First-principles data

crystal, symmetry, case, experimental value, functional, volume [Å³ per atom]
tetragonal V2HfScP2, I4mm, -, -, PET-OMAD-S (machine-learned potential), 14.7
rhombohedral Mg2Hf3, R-3m, -, -, MACE-MPA-0 (machine-learned potential), 21.6
tetragonal NiTi2, I4/mmm, (001)-plane biaxial strain: -1.2%, unstrained NiTi2 (Fd-3m): volume 14.94 Å³/atom (diffraction), LDA, 13.5
tetragonal AuAgZr, I4mm, -, -, r²SCAN, 18.8